First-principles data

Cl substituting for C in Zr2C in C2/m (1 in 12) was studied in r²SCAN, where its lattice parameter along the a axis equals 5.813 Å, its lattice parameter b equals 3.358 Å, its cell parameter along the c axis equals 5.717 Å, its average distance from the impurity site to the 6 nearest atoms equals 2.491 Å and its lattice volume change on a per-atom basis equals 0.997 %.
A substitutional lead impurity at the bismuth site in GeBiTe3 in P-31m, #162 (on 1 of 6 sublattice sites) was studied in r²SCAN+D3(BJ), where its lattice parameter along the a axis equals 7.345 Å, its cell parameter along the c axis equals 7.377 Å, its average distance from the impurity site to the 6 nearest atoms equals 3.215 Å and its lattice volume change on a per-atom basis equals -1.330 %.
A (001) slab of Nb2Cu (~9 Å thick) was studied in PBEsol, where its lattice parameter along the a axis equals 3.241 Å, its average nearest-neighbor distance equals 2.648 Å and its thickness between the outermost atoms equals 6.954 Å.
Mo4SSe4Te3 in Cm, #8 was studied in r²SCAN+rVV10, where its lattice parameter along the a axis equals 27.54 Å, its lattice parameter b equals 3.372 Å and its cell parameter along the c axis equals 5.833 Å.
Pd5Au in C2/m was studied in r²SCAN, where its lattice parameter along the a axis equals 4.829 Å, its lattice parameter b equals 8.357 Å and its cell parameter along the c axis equals 4.838 Å.
Within PBEsol, BaAg2SnSe3Te in P1, #1 is found to have a lattice parameter along the a axis of 6.616 Å, a lattice parameter b of 6.618 Å and a cell parameter along the c axis of 6.750 Å.
Within r²SCAN, Y2Sc3AlN6 in C2, #5 is found to have a lattice parameter along the a axis of 5.632 Å, a lattice parameter b of 9.746 Å and a cell parameter along the c axis of 5.605 Å.
Within r²SCAN, Se substituting for P in AlP in P42/mnm (1 in 32) is found to have a lattice parameter along the a axis of 6.649 Å, a cell parameter along the c axis of 3.903 Å, an average distance from the impurity site to the 4 nearest atoms of 2.521 Å and a lattice volume change on a per-atom basis of 0.327 %.
Within r²SCAN, a substitutional germanium impurity at the aluminum site in Zn3Al in I4/mmm, #139 (on 1 of 8 sublattice sites) is found to have a lattice parameter along the a axis of 3.915 Å, a cell parameter along the c axis of 7.808 Å, an average distance from the impurity site to the 12 nearest atoms of 2.799 Å and a lattice volume change on a per-atom basis of 0.506 %.
Within r²SCAN, Ba2Au5Ga in I4mm, #107 is found to have a lattice parameter along the a axis of 6.617 Å, a cell parameter along the c axis of 9.890 Å, a theoretical density of 10.19 g/cm^3, an average nearest-neighbor distance of 2.775 Å and a shortest interatomic distance d_min of 2.549 Å.
Within r²SCAN, half-Heusler TaIrGe is found to have a lattice parameter along the a axis of 5.984 Å, a theoretical density of 13.82 g/cm^3, an average nearest-neighbor distance of 2.591 Å and a shortest interatomic distance d_min of 2.591 Å. Experimentally, TaIrGe (F-43m) has a = 5.966 Å (cubic half-Heusler (LiAlSi-type), powder XRD).
Within PBEsol, a substitutional nickel impurity at the cobalt site (site 2 of 2) in MoCo6Al in P-6m2, #187 (on 1 of 18 sublattice sites) is found to have a lattice parameter along the a axis of 5.020 Å, a cell parameter along the c axis of 4.051 Å, an average distance from the impurity site to the 12 nearest atoms of 2.504 Å and a lattice volume change on a per-atom basis of 0.022 %.
Within HSE06, SrAuP in P213 is found to have a lattice parameter along the a axis of 6.634 Å, a theoretical density of 7.180 g/cm^3, an average nearest-neighbor distance of 2.662 Å and a shortest interatomic distance d_min of 2.483 Å.
Within r²SCAN, Ga3Al5As6Sb2 in R3m, #160 is found to have a lattice parameter along the a axis of 4.101 Å and a cell parameter along the c axis of 80.45 Å.
Cl substituting for S (10-fold site) in Sr2Sb2O2S3 in C2/m (1 in 9) was studied in r²SCAN, where its lattice parameter along the a axis equals 13.26 Å, its lattice parameter b equals 3.874 Å, its cell parameter along the c axis equals 9.327 Å, its average distance from the impurity site to the 10 nearest atoms equals 3.308 Å and its lattice volume change on a per-atom basis equals 2.894 %.
Within r²SCAN, CoNiAgCu in Pmm2, #25 is found to have a lattice parameter along the a axis of 2.604 Å, a lattice parameter b of 4.375 Å and a cell parameter along the c axis of 4.454 Å.
Within r²SCAN, Mg2NbIr in F-43m, #216 is found to have a lattice parameter along the a axis of 6.398 Å, a theoretical density of 8.466 g/cm^3, an average nearest-neighbor distance of 2.770 Å and a shortest interatomic distance d_min of 2.770 Å.
A substitutional tantalum impurity at the tungsten site in WRh6Sn in P4/mmm, #123 (on 1 of 4 sublattice sites) was studied in r²SCAN, where its lattice parameter along the a axis equals 3.879 Å, its cell parameter along the c axis equals 7.778 Å, its average distance from the impurity site to the 12 nearest atoms equals 2.719 Å and its lattice volume change on a per-atom basis equals 0.304 %.
Within r²SCAN, a substitutional yttrium impurity at the scandium site in ScCu5Sn2 in P4/mmm, #123 (on 1 of 4 sublattice sites) is found to have a lattice parameter along the a axis of 4.301 Å, a cell parameter along the c axis of 6.735 Å, an average distance from the impurity site to the 14 nearest atoms of 3.010 Å and a lattice volume change on a per-atom basis of 1.722 %.
Hf6MnAs2 in P31m was studied in PBEsol, where its lattice parameter along the a axis equals 7.373 Å and its cell parameter along the c axis equals 3.500 Å.
Within r²SCAN, a substitutional magnesium impurity at the titanium site (next to 4 Ir, 4 Rh and 4 Ti) in Ti3IrRh2 in P4/mmm, #123 (on 1 of 12 sublattice sites) is found to have a lattice parameter along the a axis of 2.951 Å, a cell parameter along the c axis of 10.16 Å, an average distance from the impurity site to the 12 nearest atoms of 2.779 Å and a lattice volume change on a per-atom basis of -0.114 %.
Within r²SCAN, Se in Pm-3m is found to have a lattice parameter along the a axis of 2.814 Å, a theoretical density of 5.884 g/cm^3, an average nearest-neighbor distance of 2.814 Å and an avg. distance from Se to its 6 NNs of 2.814 Å. Experiment gives it a = 2.97 Å (α'-Se cubic). Experiment gives Se (grey, P3121) a density of 4810 kg/m³.
A two-dimensional structure of Zr3S5Te was studied in r²SCAN, where its lattice parameter along the a axis equals 6.487 Å and its thickness between the outermost atoms equals 3.304 Å.
A substitutional selenium impurity at the antimony site in InAl3P2Sb2 in Cmm2, #35 (on 1 of 8 sublattice sites) was studied in r²SCAN, where its lattice parameter along the a axis equals 8.252 Å, its lattice parameter b equals 8.344 Å, its cell parameter along the c axis equals 5.939 Å, its average distance from the impurity site to the 4 nearest atoms equals 2.598 Å and its lattice volume change on a per-atom basis equals -1.423 %.